r²SCAN+U+rVV10 gives RbCrVI6 (P312) a mean atomic volume of 40 Å³ per atom.
r²SCAN+rVV10 predicts that NaScCl4 (C2/c) has a mean atomic volume of 25 Å³ per atom. Measurements on NaScCl4 (Pbcn) find a volume of 25.52 Å³/atom (diffraction).